First-principles data

PBEsol gives LiBaP [P-62m, no. 189] (+0.8% biaxial strain parallel to (0001)) an energy relative to the unstrained cell of 0.586 meV/atom and a mean in-plane stress, positive in tension of 0.467 GPa. PBEsol predicts that Ba2HfPbO6 [P4/mmm] (+1.5% biaxial strain in the (001) plane) has a strain normal to the (001) plane of -0.783 %. LDA predicts that Cs4SnTeS3 [Imm2, no. 44] (Cm configuration, 33% heteroatomic pairs) has a theoretical band gap of 1.63 eV. PBEsol predicts that Pb2SnTiO6 [P4/mmm, no. 123] has a lattice constant a of 4.010 Å, a lattice constant c of 7.967 Å, a density of 8.774 g/cm³ and a mean distance to the nearest neighbour of 2.131 Å. PBE+U gives CsHgNiF6 [Imma] a net moment of 0.00 μB per atom. TPSS predicts that Cd2CuO2Cl2 [I4/mmm, no. 139] has a density of states within about 0.2 eV of the Fermi level of 0.165 states/eV per atom. PBE predicts that Ni9Al3C [P4/mmm, no. 123] has a volume of 11.1 Å³ per atom. PBEsol gives PbSrTi2O6 [P4mm, no. 99] a hole mass (harmonic mean over directions) of 1.493 m_e. MACE-MPA-0 (machine-learned potential) gives Ta3Ru3Ge2Si [P-6] a volume of 15.4 Å³ per atom. When ZnSiN2 (Pna21) is measured, a = 5.246, b = 6.28, c = 5.022 Å (powder XRD, on the paper's own axes). PBE predicts that orthorhombic ZnSiN2 [Pna21] has a lattice constant a of 5.283 Å, a lattice constant b of 6.310 Å, a lattice constant c of 5.072 Å, a density of 4.772 g/cm³ and a mean distance to the nearest neighbour of 1.828 Å. PBE gives tetragonal Ba2CoSi2O7 (spin-unpolarized) (remark: doubtful: it includes the strain energy of another functional's geometry) an energy relative to the ferromagnetic start of 1474 meV per Co atom. HSE06@PBE gives Sn2SiGeO8 [Pmmm] (+0.5% biaxial strain in the (001) plane) a theoretical smallest direct gap of 2.812 eV. PBEsol gives δ-WN [P-6m2, no. 187] (+1.2% axial strain in the [1-100] direction) a lowest optical phonon at the zone centre (negative if imaginary) of 473.6 cm⁻¹. MACE-MPA-0 (machine-learned potential) predicts that WCrP4 [Cm, no. 8] has a bulk modulus of 156 GPa. PBE+D3(BJ) predicts that ZrTiS2Se2 [P3m1] has a lowest optical phonon at the zone centre (negative if imaginary) of 35.52 cm⁻¹. r2SCAN predicts that Ta5HfN6 [P-62m, no. 189] has a density of 13.99 g/cm³, a mean distance to the nearest neighbour of 2.101 Å, a lattice constant a of 5.230 Å and a lattice constant c of 5.851 Å. PBEsol gives MgZnO2 [P3m1, no. 156] (remark: doubtful: it includes the strain energy of another functional's geometry) an energy relative to the Pmn21 structure of -2.90 meV/atom. PBE gives SnGeSi4N8 [Pm, no. 6] a mean electron mass of 0.42 electron masses. PBE gives Mn2Ir4HgGe [R-3m] (-3% biaxial strain in the (0001) plane) a lattice constant a of 4.247 Å, a lattice constant c of 22.40 Å, a density of 16.40 g/cm³, a mean distance to the nearest neighbour of 2.563 Å, a shortest distance from Mn to its first shell of neighbours of 2.526 Å and a longest distance from Mn to its first shell of neighbours of 3.109 Å. r2SCAN predicts that FeCo2Ni [P4/mmm, no. 123] has a density of states within about 0.2 eV of the Fermi level of 0.693 states/eV per atom, a mean Fermi velocity of 4.101 10⁵ m/s, a spin polarisation near the Fermi level of -64.09 % and a largest spin moment on one atom of 2.910 μB. PBEsol gives CsRbSnI6 [P4/nmm, no. 129] a density of 4.797 g/cm³, a mean distance to the nearest neighbour of 3.134 Å, a lattice constant a of 8.173 Å and a lattice constant c of 11.38 Å. LDA gives MnZnSb2O7 [C2, no. 5] a volume of 13.6 Å³ per atom. PBE predicts that MgH4O2Cl2 [C2/m, no. 12] has a shortest distance from Cl to its first shell of neighbours of 2.206 Å and a longest distance from Cl to its first shell of neighbours of 2.206 Å. PET-OMAD-S (machine-learned potential) gives Au4InAg [R3, no. 146] a volume of 17.5 Å³ per atom. PBE gives TaNb2AsO10 [P4mm, no. 99] a hole mass (harmonic mean over directions) of 1.426 m_e. PBE+D3(BJ) gives Ga3PAs2 [P3m1, no. 156] (+1% biaxial strain parallel to (0001)) a theoretical smallest direct gap of 0.439 eV. r2SCAN predicts that IrRhCo2 [R-3m, no. 166] has a net moment of 1.32 μB per atom. In the lab, unstrained La2O2Se (P-3m1) shows a volume of 20.44 Å³/atom (diffraction). PBEsol predicts that La2O2Se [P-3m1, no. 164] (-1% axial strain in the [0001] direction) has a volume of 20.1 Å³ per atom. PBE predicts that TaFeGe [P-62m, no. 189] (spin-unpolarized) (remark: doubtful: it includes the strain energy of another functional's geometry) has an energy relative to the ferromagnetic start of -0.01 meV per Fe atom. PBE predicts that Tl-2201 (Tl2Ba2CuO6) [I4/mmm, no. 139] (remark: doubtful) has a density of states within about 0.4 eV of the Fermi level of 0.123 states/eV per atom. HSE06@PBE gives Ge3N4 [I-43d, no. 220] a theoretical band gap of 2.98 eV. B3LYP gives GeSi3 [P3m1, no. 156] (external pressure of 1 GPa) a theoretical smallest direct gap of 2.024 eV.